Computed values

Calculations on rutile germanium oxide [No. 136] (+6.75% shear strain between [001] and [110]) with r2SCAN (remark: doubtful: two programs disagree under PBEsol) yield a computed smallest direct gap of 2.475 eV. Measurements on unstrained GeO2 (rutile, P42/mnm) find a band gap of 4.68 eV (10 K, optical absorption).